Be₉Sb₂SiTe₈ in P4̄m2 by HSE06 => calculated band-gap energy 1.73 eV
Ba₂Fe₂GeO₇ in P2₁ by r²SCAN+U => calculated smallest direct gap 2.99 eV
Nb6SiSb in F4132 by linear response in r²SCAN => λ_ep 0.82
In₄SnS₄ in Pa3̄ by HSEsol => calculated band-gap energy 2.18 eV
DyZnGa in P-6m2 by r²SCAN => unscreened plasma frequency ω_p from the r²SCAN functional 2.39 eV, ρ(300 K) for 8 nm × 8 nm wire from r2SCAN 51.5 μΩ cm, r2SCAN electron-phonon resistivity at 77 K in the Ziman approximation 3.64 μΩ cm, Drude momentum relaxation time at T = 300 K calculated with r²SCAN 39.8 fs, phonon-limited temperature coefficient of resistivity α (r2SCAN, 300 K) 0.356 % per K, r2SCAN electrical resistivity anisotropy ratio (max/min) 4.04
Fe₃Pt in Immm, (010) slab by r²SCAN => workfunction 4.86 eV
Si₃As₁₁ in Pm, gap: HSE06, wavelength: 589, thickness: 500 by an independent-particle absorption spectrum (r²SCAN, shifted to HSE06's gap) => calculated absorption onset offset E_onset − E_g 0.22 eV, refractive index at 589 nm 4.04, birefringence at a wavelength of 589 nm 0.587
CsKMgCl₄ in Pnma by DD-r²SCANH with spin-orbit coupling => DD-r²SCANH E_g(min. direct) − E_g(fundamental) 0.02 eV
Y₂Si₂O₇ in Fd3̄m, temperature: 300 by Boltzmann equation in r²SCAN => avg. lattice thermal conductivity (LTC) at 300 K with the r2SCAN meta-GGA 7.8 W/m-K, lattice thermal conductivity along the least conductive direction at 300 K (BTE, r2SCAN) 7.80 W/m-K, r2SCAN Boltzmann-transport lattice thermal conductivity anisotropy (highest/lowest direction) at 300 K 1.00, r2SCAN BTE mode-averaged phonon linewidth normalized by frequency at 300 K 1.90 %, off-diagonal fraction κ_OD/κ_L at 300 K (BTE, r2SCAN) 10.36 %; vs measured: Y2Si2O7 (C2/m): thermal conductivity 5.4 W/(m K) (295 K)
In2SbTe4 in R-3m by PBEsol => Allen–Dynes logarithmic average frequency 7.1 meV, clean-limit London penetration depth 74 nm, clean-limit coherence length 1314 nm, λ⟨ω²⟩ 41 meV²
ZrMo2O8 in C2/m by HSE06 => calculated band-gap energy 4.29 eV
Li₅Te₄F in I4̄, start: r²SCAN by G₀W₀@r²SCAN => τ_h at 2 eV (G₀W₀) 1.6 fs, G0W0 hole inelastic mean free path at 2 eV 0.8 nm, λ_IMFP of electrons at an energy of 5 eV (G0W0) 2.2 nm
Li₂In₄AlAs₃Se₄ in I4̄m2, (001) slab by r²SCAN+rVV10 (remark: may be polar) => surface energy per unit area 1.11 J/m2
(SF3)(BF4) in R3m by HSE06+D3 => calculated smallest direct gap 7.88 eV, D_calc 2.18 g cm⁻³, decomposition energy ΔE_d (compound minus competing phases) 5 meV per atom
PoO₂ in Pa3̄ by r²SCAN => D_calc 9.40 g cm⁻³, decomposition energy ΔE_d (compound minus competing phases) 77 meV per atom, cohesive energy per atom 3.63 eV per atom; vs measured: PoO2 (Fm-3m): density 8.9 g/cm³
Fe₈Sn in R3̄, (21̄1̄3) slab by r²SCAN => surface energy per unit area 2.07 J/m2
CoZn in P4/mmm, (101) slab by r²SCAN => workfunction 4.64 eV
BeAl₃As₃Te in R3m by r²SCAN => magnetization M 0.00 μ_B/atom
Li3La6ZnIn3Se16 in R3c by r²SCANh => volume per atom 26.4 Å3/atom
Fe₂CrWN₄ in Cmcm by r²SCAN => decomposition energy ΔE_d (compound minus competing phases) 19 meV per atom, N(E_F) 0.20 per eV per atom
Mg₃Sc₄O₈ in R3̄m by r²SCAN => D_calc 3.88 g cm⁻³, decomposition energy ΔE_d (compound minus competing phases) 195 meV per atom, cohesive energy per atom 6.10 eV per atom, N(E_F) 0.21 per eV per atom
Li₃CrF₆ in P2₁/c by r²SCAN+U (remark: the magnetic order is undecided) => site magnetic moment (max.) 2.40 μ_B, net magnetization 0.37 T, E(lowest non-FM order) − E(FM) 0.0 meV per magnetic atom
ordered Ba₀.₅Sr₀.₅O in Fd3̄m by r²SCAN+rVV10 => heat of formation -2.92 eV per atom
LaAgSe₂ in P4̄2₁m by r²SCAN+rVV10 => max. principal κ_L (300 K, BTE, r2SCAN) 1.00 W/m-K